Within HSE12s, a neutral Te vacancy (site 3 of 5) in Pb2Sn8Se5Te5 [P1] (40-atom cell) (remark: doubtful) is found to have a theoretical widest gap in the density of states around EF of 0.415 eV and a theoretical E_gap (HOMO-LUMO) of 0.415 eV.

Within rVV10, MnFeS2 [P-4m2] (remark: doubtful) is found to have an average Fermi velocity of 0.999 10⁵ m/s, a spin polarization around the Fermi energy of 49.71 %, a Voigt–Reuss–Hill shear modulus of 20.44 GPa, a Young's modulus (Voigt–Reuss–Hill average) of 50.68 GPa, an elastic stiffness coefficient c11 of 81.99 GPa and an elastic stiffness coefficient c12 of 29.14 GPa.

Within r²SCAN, ScRhPtSn [I-4m2] is found to have a DOS near EF (about ±0.4 eV) of 0.436 states/eV per atom.

The (11-20) facet of LiCaGaF6 [P312] (10.2 Å thick) was studied in r2SCAN-L, where its E_vac − E_CBM equals 2.8 eV.

LaRh4Sn6 [I-42m] was studied in GGA-PBEsol, where its DOS near EF (about ±0.4 eV) equals 0.460 states/eV per atom, its Voigt–Reuss–Hill shear modulus equals 54.71 GPa, its Young's modulus (Voigt–Reuss–Hill average) equals 142.5 GPa, its elastic stiffness coefficient c11 equals 208.8 GPa, its elastic stiffness coefficient c12 equals 66.00 GPa and its elastic stiffness coefficient c13 equals 76.73 GPa.

Within HSE12, the (11-20) facet of BaNiO3 [P63mc] (11.2 Å thick) is found to have a theoretical bandgap energy of 3.1 eV.

Pt_Ni (6-fold site) in Ni2AuSe3 [P-3m1] (1 out of 12) was studied in PET-OMat-S (machine-learned potential), where its substitutional energy equals -0.1 eV.

Within r2SCAN+SOC, the (10-10) surface of Mo2C [P-31m] (13.5 Å film) is found to have a theoretical bandgap energy of 0.0 eV. When bulk Mo2C (hexagonal, L'3 type, P63/mmc) is measured, the band gap is 0 eV (a metal, no gap).

A (100) film of Mg2Zn2Al (about 13 Å thick (on the ordered crystal's own axes), with Pb for the outermost Mg) was studied in PBEsol+D3(BJ), where its workfunction equals 4.0 eV.

AuAsO4 [I-4] was studied in GGA-PBEsol, where its elastic stiffness coefficient c44 equals 27.04 GPa, its isotropic Poisson ratio (VRH) equals 0.242, its longitudinal sound speed in the polycrystalline material equals 3.721 km s⁻¹, its vt (polycrystal) equals 2.171 km s⁻¹ and its elastic Debye temperature θD equals 299.8 K.

Mg3SSe2 [Immm] was studied in HSE, where its a equals 3.797 angstrom, its unit-cell parameter b equals 5.381 angstrom, its c equals 11.41 angstrom, its calculated density equals 3.744 g/cm3, its average nearest-neighbor distance ⟨dNN⟩ equals 2.655 angstrom and its closest atom–atom distance equals 2.618 angstrom.

WCo [P-1] was studied in GGA-PBEsol, where its DOS near EF (about ±0.4 eV) equals 0.892 states/eV per atom.

Within WC, the (100) surface of CaNi2Ga2 [P4/nmm] (8.2 Å film) is found to have a DOS near EF (about ±0.2 eV) of 0.590 states/eV per atom.

The (010) facet of VCoNi2Si5 [Imm2] (5.7 Å thick) was studied in DFT-LDA, where its DOS near EF (about ±0.2 eV) equals 0.610 states/eV per atom.

Zr_V (site 1 of 3) in V5S8 [C2/m] (1 out of 10) was studied in GGA-PBEsol, where its substitutional energy equals -1.1 eV.

Within HSE, V_Mo^{×} (site 4 of 5) in WMo8Pt3 [P2/m] (24-atom supercell, referenced to the pure elements) (remark: doubtful: it includes the strain energy of another functional's geometry) is found to have a defect formation energy of 2.9 eV.

The (001) facet of trirutile-type MgBi2O6 (19.6 Å thick) was studied in HSE, where its surface energy γ equals 1.5 J/m^2.

Sr2AuZn4Ge3 [C222] was studied in r²SCAN, where its DOS near EF (about ±0.4 eV) equals 0.286 states/eV per atom.

Hg2AsCl2 [C2/m] was studied in HSE, where its theoretical widest gap in the density of states around EF equals 2.212 eV and its theoretical E_gap (HOMO-LUMO) equals 2.212 eV.

Within HSE, V_Ag^{×} in Mo3Ag [Cmmm] (supercell size: 36 atoms, chemical potential limit: Mo-rich) (remark: doubtful: it includes the strain energy of another functional's geometry) is found to have a defect formation energy of 2.5 eV.

Within r²SCAN, the (110) surface of TaMo2 [P4/mmm] (9.0 Å film) is found to have a workfunction of 4.5 eV.

Within r²SCAN, Pd6AuIn5 [Immm] is found to have a DOS near EF (about ±0.4 eV) of 0.346 states/eV per atom.

Ca4SbTe2Br [Cccm] was studied in GGA-PBEsol, where its orientationally averaged effective hole mass (harmonic average) equals 0.279 m0 and its median of the optical transition energies equals 4.012 eV.

SnPbO3 [R-3] was studied in DFT-LDA, where its theoretical bandgap energy equals 2.9 eV. As measured, SnPbO3 (Fd-3m) has a band gap of 2.8 eV (powder, UV-vis diffuse reflectance).

The (100) facet of Ti2Al5 [C2/m] (17.0 Å thick) was studied in GGA-PBEsol, where its workfunction equals 3.8 eV.

MnRuCoSn [F-43m] was studied in PBEsol+SOC, where its net magnetization equals 1.0 Bohr magnetons per atom.

Within r2SCAN+rVV10, a nanosheet of NiTa2Se6 [C2/m] (2-layer-thick film) is found to have a DOS near EF (about ±0.2 eV) of 0.168 states/eV per atom.

Cd_In in MgHf4InC2 [P-6m2] (1 out of 4) was studied in r2SCAN+SOC (remark: doubtful: it includes the strain energy of another functional's geometry), where its substitutional energy equals 0.7 eV.

Within r²SCAN, Pb_In (next to 3 As and 1 Sb) in In4Ga4As5Sb3 [Amm2] (25% Pb doping) is found to have an a of 4.320 angstrom, a unit-cell parameter b of 8.632 angstrom, a c of 24.59 angstrom, a mean distance between the dopant and its 4 nearest neighbours of 2.824 angstrom and a relative change in volume per atom of 2.811 %.

Within r²SCAN, BiNbO4 [C2/c] is found to have a mean atomic volume of 13 A^3/atom. Experimentally, BiNbO4 (P-1) has a volume of 13.55 Å³/atom (diffraction).

Within HISS, a nanosheet of Ta2W2S7Se [Cm] (2-layer-thick film) is found to have a theoretical minimum vertical band gap of 0.584 eV.

The (110) facet of Ti2ZnO [Cmcm] (8.7 Å thick) was studied in vdW-DF3-opt2, where its theoretical bandgap energy equals 0.0 eV.